First-principles data

According to r²SCAN0, BaHo2ZnO5 (Pnma) has a volume of 13 Å³ per atom. Experimentally, it has a volume of 13.85 Å³/atom (diffraction).
At the r2SCAN level, DyFeO3 (Pnma) (remark: 4f levels left out) shows a calculated E_g of 1.6 eV. Experimentally, DyFeO3 (Pnma) has a band gap of 2.1 eV (nanostructure).
At the r²SCANh level, spinel tritin tetranitride shows a calculated direct band gap of 1.69 eV. Experimentally, Sn3N4 (Fd-3m) has a band gap of 1.6 eV (powder, soft X-ray absorption and emission spectroscopy).
At the G0W0@r²SCAN level, rhombohedral cesium triiodogermanate (r2SCAN+rVV10 optimized structure) shows a calculated direct band gap of 1.43 eV. In the lab, it shows a band gap of 1.6 eV.
According to r²SCAN0, CsGeB3O7 (Pna2_1) has a calculated E_g of 8.0 eV. Experiment gives it a band gap of 5.76 eV.
At the RPBE level, orthorhombic perovskite neodymium scandium oxide shows an a-axis lattice constant of 5.877 Å, a lattice constant b of 8.168 Å and a lattice parameter c of 5.650 Å. Experimentally, it has a = 5.777, b = 8.005, c = 5.577 Å (diffraction, on the paper's own axes).
At the PBE level, NaI (Fm-3m) shows a calculated direct band gap of 3.57 eV. Measurements on it find a band gap of 5.9 eV (rock salt, mostly low-temperature values).
According to HSEsol, CuSe3Br (Pmna) has a volume of 25 Å³ per atom. In experiments on it, the volume is 24.80 Å³/atom (diffraction).
At the r²SCANh level, monoclinic lanthanum orthoniobate shows a static dielectric constant ε_0 of 23. In experiments on LaNbO4 (C2/c), the static permittivity is 19.3 (microwave dielectric ceramic).
According to HISS, KEuSiS4 (P2_1) (at the r2SCAN geometry) has a calculated E_g of 1.9 eV. In experiments on KEuSiS4 (P21), the band gap is 1.72 eV.
At the r²SCAN+D3 level, Bi6Cu3S10I (Pnma) shows a volume of 24 Å³ per atom. Experiment gives it a volume of 23.98 Å³/atom (296 K, diffraction).
At the AM05 level, C14 GdRu2 shows an a-axis lattice constant of 5.198 Å and a lattice parameter c of 8.856 Å. As measured, it has a = 5.276, c = 8.904 Å (MgZn2 type (C14)).
According to HSEsol, Tl4PbTe3 (I4/mcm) has a volume of 31 Å³ per atom. As measured, it has a volume of 31.96 Å³/atom (diffraction).
At the MS2 level, C15 ScIr2 (Fd-3m) shows an a-axis lattice constant of 7.326 Å. In the lab, it shows a = 7.346 Å (C15 Cu2Mg type).
According to PBE+D3, Na (Im-3m) has a modulus of elasticity in shear (isotropic) of 3.31 GPa, a polycrystalline Young's modulus E of 8.85 GPa, a Poisson's ratio of a randomly oriented polycrystal of 0.336, a single-crystal elastic constant C11 of 10.2 GPa, a single-crystal elastic constant C12 of 8.3 GPa and a single-crystal elastic constant C13 of 8.3 GPa. In the lab, it shows a shear modulus of 2.53 GPa (bcc, 298 K), a Young's modulus of 6.8 GPa (bcc), a Poisson's ratio of 0.315 (bcc, 90 K), a C11 of 7.6 GPa and a C12 of 6.1 GPa (single crystal, 300 K).
According to G0W0@PBE, RbSn2Br5 (I4/mcm) (r2SCAN+rVV10 optimized structure) has a calculated direct band gap of 4.00 eV. Measurements on it find an optical gap of 3.08 eV (powder, 295 K, diffuse reflectance).
At the HSE06+D3 level, orthorhombic LaFeO3 (Pnma) (remark: in its own antiferromagnetic order) shows a net magnetic moment μ of 0.0 Bohr magnetons per atom. When it is measured, the saturation moment per atom is 0.0088 μB (orthorhombic perovskite, single crystal, in a saturating field, weak ferromagnetic moment of canted antiferromagnet, bulk).
At the RPBE level, Li2ZnSnSe4 (Pc) shows a formation energy of -0.8 eV/atom.
At the rVV10 level, CsCl-type thallium monobromide (Pm-3m) shows an a-axis lattice constant of 4.002 Å. In the lab, it shows a = 3.986 Å (99.999% purity).
At the vdW-DF-cx level, L12 LuPt3 (Pm-3m) shows a volume of 16 Å³ per atom. In experiments on it, the volume is 16.33 Å³/atom (diffraction).
According to r²SCAN+rVV10, BaDy2CuO5 (Pnma) (remark: 4f moments left out) has a spin magnetic moment of Cu of 0.63 Bohr magnetons.
According to revPBE, α-cobalt metal (P6_3/mmc) has an a-axis lattice constant of 2.511 Å and a lattice parameter c of 4.061 Å. In the lab, Co (P63/mmc) shows a = 2.51, c = 4.07 Å (hcp).
According to MS2, RbTi2(PO4)3 (R-3c) has an a-axis lattice constant of 8.341 Å and a lattice parameter c of 23.603 Å. When RbTi2(PO4)3 (R-3c) is measured, a = 8.35, c = 23.43 Å (rhombohedral).
At the r²SCAN+D4 level, CuFeS2 (I-42d) shows a volume of 18 Å³ per atom. When CuFeS2 (I-42d) is measured, the volume is 18.22 Å³/atom (diffraction).